Simulation summary

* RhIr₂Te₆(110) surface [No. 12], 7.9 Å film: r2SCAN+D3(BJ) D(E) averaged from about 0.2 eV below to about 0.2 eV above EF 0.607 states/eV per atom
* Cu₁₀In₅B₅AsS₁₉ [No. 1]: GGA-PBEsol (remark: doubtful: the moment doesn't fit the electron count, so bands are partly filled on this k-mesh) maximum site-projected spin moment 0.101 Bohr magnetons
* CsKCdSn [No. 38], Csᵢ⁰, 32-atom cell, from the pure elements: rev-vdW-DF2 (remark: doubtful: it includes the strain energy of another functional's geometry) defect formation enthalpy ΔHf 0.53 eV
* CdSnCl6 [R-3], (11-20) surface, 9.4 Å film: r²SCAN surface formation energy 0.27 J/m2
* pyrochlore Sc₂Mn₂O₇, Cd_Sc, 1 in 8: HSE (remark: doubtful: it includes the strain energy of another functional's geometry) substitution energy 9.00 eV
* Y₂PtAl [No. 123], Pt_Al⁰, 32-atom cell, from the pure elements: BLYP (remark: doubtful: it includes the strain energy of another functional's geometry) defect formation enthalpy ΔHf -1.74 eV
* AgLiCdSiSeS₃ [No. 1]: r²SCAN formation energy per atom -0.82 eV atom⁻¹
* BaAgSi [P63/mmc], (11-20) surface, 8.7 Å film: r²SCAN surface formation energy 0.80 J/m2
* MgZrGa₂ [No. 123], Mg_Ga⁰, 32-atom cell: MGGAC D(E) averaged from about 0.4 eV below to about 0.4 eV above EF 0.279 states/eV per atom
* ordered Hf₀.₇₅Zr₀.₂₅O₂ [No. 12], V_Hf⁰ (site 2 of 2), 36-atom cell, from the pure elements: BEEF-vdW (remark: doubtful: it includes the strain energy of another functional's geometry) defect formation enthalpy ΔHf 17.39 eV
* ordered Y₃In₀.₇₅Al₀.₂₅ [No. 123]: DFT-LDA D(E) averaged from about 0.4 eV below to about 0.4 eV above EF 1.201 states/eV per atom
* Sc₃S₂(0001) surface [No. 167], 8.8 Å film: r²SCAN WF 4.10 eV
* AgC₄N₃ [No. 46]: rVV10 unit cell dimension a 7.907 Å, b-axis length 9.651 Å, c lattice constant 6.439 Å; vs experimental value: a = 8.008, b = 10.072, c = 6.228 Å (single crystal, 250 K, single-crystal X-ray diffraction, on the paper's own axes)
* Ca₅Au₄Ge(110) surface [No. 123], 10.0 Å film: r²SCAN D(E) averaged from about 0.2 eV below to about 0.2 eV above EF 0.569 states/eV per atom
* WPt3Cu2 [P4/mmm], (110) surface, 7.8 Å film: DFT-LDA computed bandgap energy 0.00 eV
* Sc6P3As2Sb [P-1], Mg substituting for Sc (next to 2 As, 3 P and 1 Sb), 1 in 18: GGA-PBEsol D(E) averaged from about 0.4 eV below to about 0.4 eV above EF 0.223 states/eV per atom
* Na2AgCl3 [I4/mmm], (001) surface, 8.3 Å film: GGA-PBEsol ionization energy 4.65 eV
* LaPdSi [P63/mmc], (11-20) surface, 8.4 Å film: r²SCAN average distance from each atom to its closest neighbor 2.646 Å, film thickness t from the outermost nuclear positions 6.417 Å, minimum atomic pair distance r_min 2.412 Å
* Sr₂SbAsO₆ [No. 12]: SevenNet-l3i5 (machine-learned potential) θD from the mean sound velocity 414.1 K
* Sc₃N₂ [No. 164], V_Sc⁰ (3-fold site), 35-atom cell, Sc-rich: r²SCAN defect formation enthalpy ΔHf 3.15 eV
* Rh₂AgZn₃(010) surface [No. 65], 12.7 Å film: r²SCAN computed bandgap energy 0.00 eV
* Pd₄Au₅ [No. 71]: mTASK D(E) averaged from about 0.2 eV below to about 0.2 eV above EF 0.488 states/eV per atom
* K2NiF4-type Sr₂TiO₄, H_O (next to 1 Ti), 1 in 20: mBEEF (remark: doubtful) total magnetization of the cell 0.111 Bohr magnetons, maximum site-projected spin moment 0.023 Bohr magnetons
* Mg₃Zn₈Al [No. 160], Ga_Al, 1 in 4: r²SCAN unit cell dimension a 5.136 Å, c lattice constant 25.04 Å, mean dopant–neighbour distance over the 16 closest atoms 3.044 Å, change in cell volume per atom 0.324 %
* GaAl₃AsPSb₂ [No. 8]: DFT-LDA bulk elastic modulus 66 GPa
* Hf₂ZrNi(110) surface [No. 123], 6.7 Å film: WC WF 3.39 eV
* Zr₅Zn₄Ga(110) surface [No. 123], 4.4 Å film: HSE computed bandgap energy 0.00 eV
* MoAl2 [Cmcm], (001) surface, 9.2 Å film: HISS computed bandgap energy 0.00 eV; vs experimental value: bulk MoAl2 (phase not stated): band gap = 0 eV (metallic, no gap)
* Au₈Al(101) surface [No. 139], 10.8 Å film: HSE computed bandgap energy 0.00 eV
* BaSrCdAs₂ [No. 36]: GGA-PBEsol cell volume per atom 29.4 A^3/atom
* V₆Cr₄MoIn [No. 71]: SevenNet-l3i5 (machine-learned potential) Voigt–Reuss–Hill shear modulus 52.76 GPa, VRH Young's modulus 145.9 GPa, largest normal-mode wavenumber at the simulation cell's Brillouin-zone center 303.4 cm-1, energy of mixing ΔE_mix (reference states: V₆Cr₅In and V₆Mo₅In, both in space group Immm) 5.490 meV per atom, polycrystalline Poisson's ratio ν (Hill average) 0.382, polycrystalline longitudinal elastic wave velocity vl 6.165 km/s
* WSi4C5 [R3m]: PET-MAD-S 1.6 (machine-learned potential) Voigt–Reuss–Hill shear modulus 144.4 GPa, VRH Young's modulus 355.2 GPa, elastic tensor component C11 429.4 GPa, elastic tensor component C12 119.2 GPa, elastic tensor component C13 95.31 GPa, elastic tensor component C33 495.3 GPa